PET-OMAD-S (machine-learned potential) gives Al3In2NAs4 [R3m] a lowest q = 0 optical phonon frequency ν_opt (minus sign if imaginary) of -39.84 cm⁻¹. PBEsol predicts that InCuAg2 [P4/mmm] has a crystallographic density Dx of 9.950 g/cm3, an average distance from each atom to its closest neighbor of 2.803 Å, an a-axis length of 3.964 Å, a unit-cell parameter c of 4.186 Å and a mean bond length between the Ag site and its 12 nearest neighbours of 2.856 Å. PBE gives SrMn6B4 [P-3m1] an average volume per atom of 13.3 Å³/atom. PBEsol gives In2Si2O7 [C2/m] a crystallographic density Dx of 4.981 g/cm3, an average distance from each atom to its closest neighbor of 1.724 Å, an a-axis length of 6.634 Å, a length of lattice vector b of 8.660 Å, a unit-cell parameter c of 4.731 Å and a β (conventional cell) of 102.6 deg. Experimentally, In2Si2O7 (C2/m) has a density of 5112 kg/m³, or 5.112 g/cm³ and a = 6.626, b = 8.604, c = 4.707 Å (single crystal, 300 K, single-crystal X-ray diffraction, on the paper's own axes). PBE predicts that a 2D form of GeSe has a lowest q = 0 optical phonon frequency ν_opt (minus sign if imaginary) of 73.45 cm⁻¹. PBE gives PbCu2GeSe4 [I-4] an average volume per atom of 26.2 Å³/atom. r2SCAN predicts that Sn2Ge2SeTe3 [Cm] (-1.6% uniaxial strain along [001]) (remark: doubtful) has a hole conductivity effective mass (directional harmonic mean) of 0.110 m₀. PBE gives a 2D form of SnTiS2Se2 a formation enthalpy of -0.73 eV per atom. PBEsol gives PtIr3Cu6 [P-6m2] (+1.2% biaxial strain in the (0001) plane) an average volume per atom of 13.0 Å³/atom. MACE-MPA-0 (machine-learned potential) gives InSr2PO6 [P4/mmm] (remark: without LO-TO splitting) a highest-frequency Γ mode without LO–TO splitting of 1044 cm⁻¹. PBE gives InY2N3 [Immm] a Debye temperature (elastic) of 509.7 K. rev-vdW-DF2 predicts that IrTe2 [P-3m1] has a crystallographic density Dx of 10.06 g/cm3, an average distance from each atom to its closest neighbor of 2.672 Å, an a-axis length of 3.962 Å, a unit-cell parameter c of 5.432 Å and a mean bond length between the Ir site and its 6 nearest neighbours of 2.672 Å. When it is measured, the density is 10.3 g/cm³ (X-ray density) and a = 3.93, c = 5.399 Å (300 K, synchrotron powder diffraction). r2SCAN predicts that MoW2HfN4 [P-3m1] (+2.4% biaxial strain in the (11-20) plane) has an a-axis length of 2.926 Å, a unit-cell parameter c of 11.87 Å, a crystallographic density Dx of 13.45 g/cm3, an average distance from each atom to its closest neighbor of 2.220 Å, a shortest Mo–neighbor distance in the first coordination shell of 2.224 Å and a distance from molybdenum to the furthest atom in its first coordination sphere of 2.232 Å. PBE predicts that Hg5MgS6 [Cm] has a crystallographic density Dx of 6.433 g/cm3, an average distance from each atom to its closest neighbor of 2.553 Å, an a-axis length of 15.52 Å, a length of lattice vector b of 4.212 Å, a unit-cell parameter c of 9.987 Å and a β (conventional cell) of 105.4 deg. vdW-DF gives Zr2CSi [Pmmn] (remark: doubtful: it includes the strain energy of another functional's geometry) a formation enthalpy of -0.71 eV per atom. EAM (force field) gives TaW [R-3m] an average volume per atom of 16.8 Å³/atom. rVV10 predicts that AlB2N2P [Amm2] has an effective mass of electrons of 0.42 m₀. LDA gives a 2D form of ordered PbS0.5Se0.5 (remark: doubtful) a valence band maximum below the vacuum level of 4.53 eV. RPBE gives AlAs [Pa-3] an average volume per atom of 22.1 Å³/atom. Experimentally, AlAs (F-43m) has a volume of 22.67 Å³/atom (diffraction). PBEsol predicts that YSc2AlN4 [I-4m2] has a computed minimum vertical band gap of 0.303 eV. r2SCAN predicts that α-Sn (at 0.5 GPa) has an average volume per atom of 35.0 Å³/atom. In experiments on Sn (Fd-3m) at ambient pressure, the volume is 34.19 Å³/atom (diffraction). SevenNet-0 (machine-learned potential) predicts that Ti2Cr2C3Si [P3m1] (remark: without LO-TO splitting) has a highest-frequency Γ mode without LO–TO splitting of 685 cm⁻¹. r2SCAN gives VMnLiO5 [Pmn2_1] a magnetization M of 0.38 μB per atom. PBE+D3(BJ) predicts that NbTaPdS6 [Cm] (+2.25% uniaxial strain along [010]) has an a-axis length of 11.49 Å, a length of lattice vector b of 3.313 Å, a unit-cell parameter c of 9.785 Å, a crystallographic density Dx of 5.621 g/cm3, an average distance from each atom to its closest neighbor of 2.402 Å and a shortest Ta–neighbor distance in the first coordination shell of 2.486 Å. PBEsol gives wurtzite GaP [P63mc] a total energy per atom referenced to the zinc-blende (B3) structure of 8.76 meV per atom. PET-OMAD-S (machine-learned potential) predicts that ordered Ge0.1Si0.9 [R3m] has a polycrystalline shear modulus in the Voigt-Reuss-Hill approximation of 49.52 GPa, a Hill-averaged Young's modulus of 124.5 GPa, a C11 of 158.8 GPa, a C12 of 53.22 GPa, a C13 of 44.56 GPa and a C33 of 167.6 GPa. PBEsol predicts that Mg5CuO6 [Cmmm] (at 5 GPa) has an average volume per atom of 9.0 Å³/atom. PBE gives a 2D form of MgGaAlS4 a formation enthalpy of -0.87 eV per atom. mBJ predicts that CrNaSe2 [R-3m] (+3% biaxial strain in the (0001) plane, other dimensions held) has a magnetization M of 0.75 μB per atom. Experimentally, unstrained CrNaSe2 (R-3m) has a saturation moment per atom of 0.75 μB (single crystal, in a saturating field, 2 K, SQUID magnetometry). GFN1-xTB (tight binding) gives 2H-WSSe [P63mc] (-2% biaxial strain in the (0001) plane) an effective mass of electrons of 0.51 m₀. SCAN predicts that PtCoSi4 [R-3m] (on the lattice of CoNiSi4) has a density of states N(E) averaged over approximately EF ± 0.4 eV of 0.168 states/eV per atom. PBEsol predicts that Cu2Pt3Co [P3m1] (-4.5% biaxial strain in the (11-20) plane) has a density of states N(E) averaged over approximately EF ± 0.2 eV of 0.801 states/eV per atom, a spin polarization near the Fermi level of -35.91 %, a maximum site-projected spin moment of 1.764 μ_B, an E_strained − E_unstrained of 70.37 meV per atom and a mean in-plane stress (negative in compression) of -17.42 GPa.